DFT results

crystal; space group; system; experimental value; method; result
B2 cesium iodide; -; (110) face, 16.5 Å film; bulk CsI (Pm-3m): band gap 6.2 eV; hybrid DFT (HSE06); theoretical lowest direct band-gap energy E_dir 4.282 eV
HfZr2CN2; P3m1; P substituting for N (next to 3 Hf and 3 Zr), 1 in 8; -; DFT (r2SCAN); ΔE_sub 3.09 eV
GeCrTe3; R-3; -; volume 27.36 Å³/atom (270 K, diffraction); PET-OMat-S+D3(BJ) (machine-learned potential); atomic volume 26.4 Å³/atom
ordered Sn0.375Ge0.625; No. 26; -; -; PBE+SOC; mean density of states in a window of roughly ±0.4 eV centred on EF 0.079 states/eV per atom